DFT results

K3PS2Se2 [Fmm2]
functional: PET-OMAD-S (machine-learned potential)
lowest zone-centre optic mode frequency (negative when imaginary): 55.54 cm-1

Ni3SO6 [R3], with the lattice vectors of Ni3SeO6
functional: GGA-PBEsol
magnetization M: 0.60 μB/atom

Cu2CdSnTe2S2 [Fmm2], biaxial ε∥ = +2%, (001) plane
functional: HSE06+D3(BJ)-ATM
calculated lowest direct bandgap: 0.527 eV

A15 Nb3Sn [Pm-3n]
functional: LDA
calculated bandgap energy: 0.00 eV
experiment: band gap = 0 eV (A15, a metal, no gap)

cubic BaTiO3 [Pm-3m], +2% biaxial strain in the (001) plane
functional: GGA-PBE
lowest zone-centre optic mode frequency (negative when imaginary): -314.3 cm-1

cubic perovskite CaTiO3, pressure: 4 GPa
functional: GGA-PBEsol
calculated lowest direct bandgap: 2.327 eV
experiment: CaTiO3 (orthorhombic perovskite, Pnma) at ambient pressure: smallest direct gap = 3.5 eV (Gamma-Gamma, approximate)

Sn5S2Se2Te [Imm2], biaxial ε∥ = -1.5%, (010) plane
functional: LDA
atomic volume: 25.0 Å^3/atom

FeMoPBi [Pm]
functional: vdW-DF-C09
density of electronic states g(E) within roughly 0.2 eV on either side of the Fermi level: 0.888 states/eV per atom
degree of spin polarisation around EF: -8.46 %
maximum local spin moment: 1.060 μB

YIn2Al2N5 [Cm], [010] axis strained uniaxially by +2%
functional: GGA-PBE
longest Al–X distance (X = first-shell neighbor): 2.004 Å
mean ε_trans: -0.589 %

NaMgAs [P4/nmm]
functional: r²SCAN
atomic volume: 22.9 Å^3/atom
experiment: volume = 23.18 Å³/atom (diffraction)

Ni2Sn [P6_3/mmc]
functional: LDA
density of electronic states g(E) within roughly 0.2 eV on either side of the Fermi level: 0.571 states/eV per atom
GH: 43.20 GPa
Young's modulus E in the Hill approximation: 120.4 GPa
single-crystal elastic constant C11: 275.2 GPa
single-crystal elastic constant C12: 217.9 GPa
single-crystal elastic constant C13: 95.35 GPa

KNaPt4Se3S3 [Cm], biaxial ε∥ = -1.6%, (001) plane
functional: GGA-PBE
atomic volume: 23.8 Å^3/atom

EuZn2PAs [P3m1], [11-20], [1-100] shear strain component = +2.4%
functional: SevenNet-0 (machine-learned potential)
energy difference ΔE with respect to the unstrained lattice: 1.013 meV/atom
shear stress: 0.641 GPa

MgGeCSe [R3m]
functional: r²SCAN+D3(BJ)
remark: doubtful: the gap is so narrow that the bands may be crossed or inverted
calculated lowest direct bandgap: 0.044 eV

GeSi2O6 [C222], [001] axis strained uniaxially by -0.5%
functional: r²SCAN
energy difference ΔE with respect to the unstrained lattice: 0.090 meV/atom
stress along the uniaxial loading direction (positive for tension): -0.400 GPa

NbMoS2Se2 [P3m1], -3.6% biaxial strain in the (0001) plane
functional: PBE+D3(BJ)
lattice strain Δd/d0 of the (0001) planes: 1.400 %

MgGeAs2 [I-42d], on the lattice of MgSiAs2
functional: WC
harmonic mean of the directional hole effective masses: 0.142 m₀
GH: 21.99 GPa
Young's modulus E in the Hill approximation: 59.85 GPa
single-crystal elastic constant C11: 103.0 GPa
single-crystal elastic constant C12: 57.70 GPa

La3LuO6 [Pm], +3.6% shear strain between [001] and [010]
functional: PET-OMat-S (machine-learned potential)
energy difference ΔE with respect to the unstrained lattice: 2.827 meV/atom
shear stress: 1.567 GPa

Ba3VO5 [I4/mcm]
functional: vdW-DF-cx
maximum local spin moment: 0.766 μB

Mg2ZnO3 [P-3m1], biaxial ε∥ = +2%, (0001) plane
functional: PET-OMat-S (machine-learned potential)
atomic volume: 10.1 Å^3/atom

La2NiSiS6 [P4/mmm]
functional: PET-OMat-S (machine-learned potential)
formation energy per atom: -1.11 eV atom⁻¹

Ti2NbRu4Al [R-3m], biaxial ε∥ = -0.8%, (11-20) plane
functional: GGA-PBE
density of electronic states g(E) within roughly 0.2 eV on either side of the Fermi level: 0.189 states/eV per atom
energy difference ΔE with respect to the unstrained lattice: 2.608 meV/atom
mean biaxial stress (tension positive): -3.214 GPa

Mg10TlGa [C2]
functional: revTPSS
remark: doubtful: it includes the strain energy of another functional's geometry
formation energy per atom: -0.03 eV atom⁻¹

ordered Cd0.5Zn0.5O [P3m1]
functional: HSE
calculated lowest direct bandgap: 1.435 eV